Computed values

- ordered Sc$_{0.6}$In$_{0.4}$N (space group R-3m), (0001) plane strained biaxially by -3%: PBEsol V/N 11.2 Å³ per atom
- NaInS2 (space group R-3m), -1.2% biaxial strain in the (0001) plane: LDA V/N 19.9 Å³ per atom; vs experiment: unstrained NaInS2 (R-3m): volume 20.76 Å³/atom (diffraction)
- delta-hafnium nitride: revTPSS V/N 11.5 Å³ per atom; vs experiment: volume 11.53 Å³/atom (diffraction)
- CdCuO2 (space group P-4m2): PBEsol V/N 11.7 Å³ per atom
- B$_2$NP (space group P-6m2), under an applied pressure of 6 GPa: PBE+D3(BJ) V/N 10.7 Å³ per atom
- Ta$_5$Mo$_3$ (space group R32): AM05 V/N 17.0 Å³ per atom
- MgGe$_2$O$_4$ (space group Imma): MACE-MPA-0 (machine-learned potential) V/N 12.1 Å³ per atom
- Ir$_3$AgCu$_4$Al$_8$ (space group Cm): PBE V/N 15.2 Å³ per atom
- VNb$_2$TaO$_8$ (space group Cmm2): r2SCAN V/N 11.6 Å³ per atom
- ordered BaZr$_{0.5}$Ti$_{0.5}$O$_3$ (space group P4/mmm), under an applied pressure of 16 GPa: rigid-ion Morse (force field) V/N 12.8 Å³ per atom
- BeLa$_2$Sb$_2$Te (space group P-6m2), under an applied pressure of 3 GPa: PET-OMAD-S (machine-learned potential) V/N 34.7 Å³ per atom
- Sb4SeTe5 (space group P1), +2% biaxial strain in the (100) plane: PBE+D3(BJ) (remark: doubtful: it relaxed to a cell whose proportions differ from the given one's by over 8%) V/N 31.5 Å³ per atom
- K$_2$GeBr$_6$ (space group P2$_1$/c): PBE V/N 33.6 Å³ per atom
- CsSc$_3$Au$_2$Te$_6$ (space group C2/m), uniaxial [010] strain of +0.75%: SevenNet-0 (machine-learned potential) V/N 31.5 Å³ per atom
- ordered Sn$_{0.5}$Ge$_{0.5}$ (space group Pm): GFN1-xTB (tight binding) V/N 28.3 Å³ per atom
- ordered Ge$_{0.75}$Si$_{0.25}$ (space group C2/m): PET-MAD-S 1.6 (machine-learned potential) V/N 22.2 Å³ per atom
- ordered Ge$_{0.25}$Si$_{0.75}$ (space group P-4m2), (100) plane strained biaxially by +1.2%: r2SCAN V/N 21.1 Å³ per atom
- MgO (space group F-43m): r2SCAN V/N 11.8 Å³ per atom; vs experiment: MgO (Fm-3m): volume 9.28 Å³/atom (77 K, diffraction)
- Ga$_3$N$_2$Sb (space group I-4m2): PBEsol V/N 16.2 Å³ per atom
- ordered Mg$_{0.5}$Cd$_{0.5}$S$_{0.5}$Se$_{0.5}$ (space group P3m1), (10-10) plane strained biaxially by -2.4%: AM05 V/N 25.4 Å³ per atom
- AlB$_3$N$_3$P (space group Cm), (001) plane strained biaxially by +1%: GFN1-xTB (tight binding) V/N 10.4 Å³ per atom
- Cu$_3$Sn (space group P6$_3$/mmc): LDA V/N 13.4 Å³ per atom; vs experiment: Cu3Sn (Cmcm): volume 14.29 Å³/atom (293 K, diffraction)
- CsPt$_2$Se$_3$ (space group R-3m): PBE V/N 30.0 Å³ per atom
- BiSbSe2Te (space group R3m), -1.2% biaxial strain in the (0001) plane: PET-OMAD-S+D3(BJ) (machine-learned potential) V/N 26.9 Å³ per atom